formula; space group; system; method; volume [Å³/atom]; measured
PbCdSnS₃; P3m1, trigonal; +0.75% (0001) biaxial strain; SevenNet-0 (machine-learned potential); 24.6; -
ordered Ta₁.₅Nb₀.₅W; P4/mmm, tetragonal; -; PET-OMat-S (machine-learned potential); 17.5; -
Cd3Zn3SeTe5; P3m1; +2% uniaxial strain along [0001]; r2SCAN; 31.1; -
C11b Cr₂Al; -; -; optB86b-vdW; 12.4; -
In₃VSe₄; I-43m, cubic; -; r²SCAN+SOC; 28.2; -
Ba₃Hf₃Sb₅P; Cm, monoclinic; -; r2SCAN; 31.0; -
Mg7CdO8; R-3m; -; PBEsol; 9.8; -
rock-salt SrO; Fm-3m; +2.4% biaxial strain in the (110) plane; WC; 17.4; unstrained SrO (Fm-3m): volume = 17.18 Å³/atom (diffraction)
potassium hexahydridosilicate; P-3m1, trigonal; -; rMS-RPBEl; 14.5; -
Pt₃Cu; P4/mmm, tetragonal; -; EAM (force field); 14.0; -
GaAlB₂N₄; Amm2, orthorhombic; -2.25% (001) biaxial strain; HSE06; 7.9; -
Mo₆RuAl; Pm-3, cubic; -; PBEsol; 15.0; -